First-principles data

With BLYP, we obtain for orpiment (As2S3) (No. 14) a theoretical band gap E_g of 2.28 eV. In experiments on it, the band gap is 2.7 eV (monoclinic alpha (orpiment), optical absorption).
Calculations on V2NaO4 (No. 15) with optB88-vdW yield a formation energy per atom of -2.48 eV atom⁻¹.
Calculations on alpha-GeSe (No. 62) (based on the r²SCAN-rVV10 crystal structure) with evGW0 yield a theoretical smallest valence-to-conduction band separation at the same k-point of 1.57 eV. As measured, GeSe (Pnma) has a smallest direct gap of 1.15 eV (single crystal, room-temperature absorption).
With PBE+D3, we obtain for NaCl-type YbSe a cell parameter a of 5.755 Å. In the lab, it shows a = 5.933 Å (B1).
Calculations on LuLa3Se6 (No. 58) with PBE0 yield a theoretical smallest valence-to-conduction band separation at the same k-point of 1.72 eV. In the lab, LuLa3Se6 (Pnnm) shows a band gap of 1.26 eV (powder, diffuse reflectance).
Calculations on In2ZnTe4 (No. 82) with AM05 yield a cell parameter a of 6.155 Å and a c-axis length of 12.424 Å. Experiment gives it a = 6.11, c = 12.22 Å.
With PBEsol, we obtain for antifluorite PbMg2 a cell parameter a of 6.836 Å. Experiment gives it a = 6.85 Å (antifluorite).
With PBE0, we obtain for Ba3Ho2P4S16 (Pbcn) a cell parameter a of 19.299 Å, a cell parameter along the b axis of 10.370 Å and a c-axis length of 12.694 Å. When it is measured, a = 19.088, b = 10.248, c = 12.565 Å (293 K, diffraction, on the paper's own axes).
Calculations on marcasite-type RuSb2 (No. 58) with optB88-vdW yield a volume of 22.0 Å^3/atom. In the lab, it shows a volume of 21.05 Å³/atom (diffraction).
Calculations on 1T-TiSe2 with optB88-vdW yield a theoretical band gap E_g of 0.00 eV. Experimentally, TiSe2 (P-3m1) has a band gap of 0.07 eV (1T, normal state (1x1x1), 300 K, earlier equilibrium experiments).
With BEEF-vdW, we obtain for CsCl-type IrSc a cell parameter a of 3.235 Å. When IrSc (Pm-3m) is measured, a = 3.206 Å.
With AM05, we obtain for W5Si3-type Cr5Si3 a cell parameter a of 8.976 Å and a c-axis length of 4.522 Å. In the lab, it shows a = 9.16, c = 4.64 Å (tetragonal).
With HSE06+D3, we obtain for BaTm2CuO5 (Pnma) a formation energy per atom of -3.01 eV atom⁻¹.
With AM05, we obtain for chalcopyrite GaAgSe2 a K_0 of 57 GPa. In experiments on it, the bulk modulus is 54.8 GPa (chalcopyrite).
With LDA, we obtain for Al3SrLiN4 (No. 2) a formation energy per atom of -1.46 eV atom⁻¹.
With HSEsol, we obtain for NaCl-type PrAs a cell parameter a of 6.025 Å. Measurements on it find a = 6.009 Å (NaCl type).